Simulation summary

- monoclinic Y3Sc2InN6 [No. 10], under uniaxial strain of -0.75% in the [100] direction: PET-OMat-S+D3(BJ) (machine-learned potential) average volume per atom 13.0 Å3/atom
- Cu4Al3GaO8 [P-3m1]: DFT-PBEsol (remark: doubtful) harmonic average of the effective mass of holes over crystal directions 4.029 m₀
- trigonal GaAl5P3As3 [No. 156]: GFN1-xTB (tight binding) lowest zone-center optical phonon frequency (negative if imaginary) 38.33 cm-1
- NaCl-type tin selenide, biaxially strained by -1.2% in the (110) plane: PET-OMat-S (machine-learned potential) E(ε) − E(0) 1.964 meV per atom, half-trace of the in-plane stress tensor (compression negative) -0.985 GPa
- trigonal Cu2InGaO4 [No. 164], +2.4% axial strain along [1-100] at fixed cross-section: DFT-PBEsol electron band mass 0.46 m₀
- zincblende aluminum phosphide, biaxially strained by +1.5% in the (001) plane: DFT-r2SCAN lowest zone-center optical phonon frequency (negative if imaginary) 428.0 cm-1
- rhombohedral BiScO3 (bismuth scandate) [No. 161], biaxially strained by -0.5% in the (0001) plane: PET-MAD-S 1.6 (machine-learned potential) average volume per atom 13.6 Å3/atom; vs observed: unstrained BiScO3 (C2): volume 13.73 Å³/atom (diffraction)
- hexagonal BeTiN2 [No. 187]: DFT (LDA) average volume per atom 10.7 Å3/atom
- hexagonal CaPd5 [No. 191]: DFT-r2SCAN density of states within about 0.2 eV of the Fermi energy 0.835 states/eV per atom
- hexagonal ordered Ta0.5Nb0.5C [No. 174], biaxially strained by -1.6% in the (0001) plane: r2SCAN+SOC theoretical band gap 0.00 eV
- orthorhombic ScBN2 [No. 35]: optB88-vdW heat of formation -0.71 eV/atom
- ZnAl2SnO6 [P-3m1], -1% biaxial strain in the (0001) plane: SevenNet-l3i5+D3(BJ) (machine-learned potential) E(ε) − E(0) 2.141 meV per atom, half-trace of the in-plane stress tensor (compression negative) -3.129 GPa